| formula | space group | measured | method | remark | formation energy [eV/atom] |
|---|---|---|---|---|---|
| BeZn2Se3 | P3m1 | - | HSE06 | - | -0.85 |
| Cs2RbK3TeS2Se3 | P1 | - | HSE06 | - | -1.02 |
| Mg3Mn3Se4Te2 | P3m1 | - | LDA | not the ground state; doubtful: it includes the strain energy of another functional's geometry | -0.41 |
| Rh3Cd2Sb | P-3m1 | - | HSE06 | - | -0.45 |
| ZnInAlSe4 | I-4 | - | r2SCAN+rVV10 | - | -0.86 |
| Sc3SiO | P4/mbm | - | MS-B86bl | - | -1.48 |
| ordered AuIn0.5Ga0.5O2 | Pnnm | - | PBEsol | - | -1.09 |
| ordered Hf1.5Zr0.5InC | P3m1 | - | MACE-MPA-0 (machine-learned potential) | - | -0.75 |
| HfTa2W3C6 | P4mm | - | SCAN | doubtful: it includes the strain energy of another functional's geometry | -0.20 |
| Mg2ZrO4 | Imma | - | r2SCAN+D3(BJ) | - | -3.26 |
| Ba2TcH7 | Cm | - | HSE06 | - | -0.53 |
| TaFeNiAl | F-43m | - | mBEEF | - | -0.47 |
| Ba2MgS2I2 | I4/mmm | - | LAK | - | -2.13 |
| Ba2AuAs | R-3m | - | PET-OMAD-S (machine-learned potential) | - | -0.83 |
| Cu2Sb | P63/mmc | Cu2Sb (P4/nmm): formation enthalpy = -12 kJ/mol (thermochemical compilation) | PBEsol | - | 0.15 |
| ordered AuAlSe1.5Te0.5 | C2 | - | PBEsol | - | -0.39 |
| ordered GeS0.2Se0.4Te0.4 | R3m | - | HSE06 | - | -0.10 |
| ZrPdSn | P63/mmc | - | r2SCAN+rVV10 | - | -0.74 |
| Ti3Nb3Ir2 | Pmm2 | - | r2SCAN | - | -0.58 |
| AlB3P2As2 | Cmm2 | - | HSE06 | - | -0.14 |
| Zr6PdSi2 | P-62m | - | PBEsol | - | -0.64 |
| BaIn2P2 | R-3m | - | HSE06 | doubtful: it includes the strain energy of another functional's geometry | -0.70 |
| RbAgSeTe2 | C2/c | - | PBEsol | - | -0.35 |
| Au4GeBi2S | I4/mmm | - | PBEsol | - | 0.07 |
| Zr2CSi | Pmn21 | - | PET-OMat-S (machine-learned potential) | doubtful: it relaxed to a cell whose proportions differ from the given one's by over 8% | -0.54 |
| ordered Mg0.5Zn0.5SiAs2 | Pc | - | r2SCAN | - | -0.34 |
| CaCdYZn | P4mm | - | PBEsol | - | -0.33 |
| RbLiS | P4/nmm | - | PBEsol | - | -1.23 |
| CaLiSb | I4/mmm | - | PBEsol | - | -0.82 |
| SrH4O2BrCl | Cm | - | PBEsol | - | -1.54 |
| ordered GeSSe0.5Te0.5 | P3m1 | - | LDA | - | -0.19 |
| Hg8S3SeTe4 | P3m1 | - | r2SCAN | - | -0.17 |